{"formula": "2H-cuprous chromite", "case": "biaxially strained by +1.5% in the (0001) plane, cell otherwise fixed", "xc": "DFT-HSE06", "largest atomic spin magnetic moment [μB]": 2.906, "measured": "unstrained CuCrO2 (R-3m): ordered moment 2.8 μB (single crystal, for Cr, 5 K, neutron diffraction)"}
{"formula": "Ru₂Co₂Ag", "sg": "#107", "xc": "DFT-r2SCAN", "remark": "doubtful", "elastic modulus C33 [GPa]": 217.6, "elastic modulus C44 [GPa]": 112.6, "isotropic Poisson ratio (VRH)": 0.237, "polycrystalline longitudinal sound velocity [km/s]": 3.992, "aggregate shear-wave velocity VS [km/s]": 2.344, "θD from the mean sound velocity [K]": 326.2}
{"formula": "AuHg2GaS4", "sg": "I-42m", "xc": "vdW-DF3-opt2", "remark": "doubtful: it includes the strain energy of another functional's geometry", "formation energy [eV/atom]": -0.30}
{"formula": "YInRu2O7", "sg": "Imma", "xc": "DFT-r2SCAN", "remark": "not the ground state", "cell volume per atom [Å3/atom]": 11.6}
{"formula": "Gd2Ni8SnGe", "sg": "Immm", "xc": "DFT-r2SCAN", "formation energy [eV/atom]": -0.39}
{"formula": "titanium diselenide", "sg": "#166", "case": "at p = 4 GPa", "xc": "rev-vdW-DF2", "cell volume per atom [Å3/atom]": 21.4, "measured": "TiSe2 (P-3m1) at ambient pressure: volume 21.60 Å³/atom (diffraction)"}
{"formula": "Fe₃Co₂Pt₆Ni", "sg": "#38", "xc": "DFT-PBEsol", "longest Ni bond length in the first coordination shell [Å]": 2.684}
{"formula": "Fe6AlSnC2", "sg": "P4/mmm", "case": "P4/mmm order with 67% unlike pairs", "xc": "DFT-HSE06", "computed bandgap [eV]": 0.00}
{"formula": "BaAl₂Ti₂O₈", "sg": "#147", "xc": "DFT-HSE06", "computed Eg^dir [eV]": 6.553, "hole conductivity effective mass (directional harmonic mean) [m₀]": 3.755}
{"formula": "MgFeF6", "sg": "R-3", "xc": "DFT-PBEsol", "net magnetization [Bohr magnetons per atom]": 0.50}
{"formula": "VMnCoNi", "sg": "Pmmm", "xc": "RPA@PBEsol", "remark": "doubtful: it includes the strain energy of another functional's geometry", "formation energy [eV/atom]": -0.12}
{"formula": "beryllium telluride", "sg": "#216", "case": "+4.5% [110]/[001] shear strain", "xc": "r²SCAN+SOC", "E(ε) − E(0) [meV per atom]": 7.459, "shearing stress [GPa]": 2.346}
{"formula": "MgMnBr₆", "sg": "#149", "xc": "TASK", "net magnetization [Bohr magnetons per atom]": 0.38}
{"formula": "Au₂HgSiSeTe₃", "sg": "#1", "xc": "EV93", "remark": "doubtful", "electron effective mass m* [m₀]": 0.32}
{"formula": "InBNP", "sg": "C2/m", "xc": "DFT-HSE06", "electron effective mass m* [m₀]": 0.53}
{"formula": "ordered LiTaSe₀.₅Te₁.₅", "sg": "#156", "xc": "DFT-r2SCAN", "cell volume per atom [Å3/atom]": 21.6}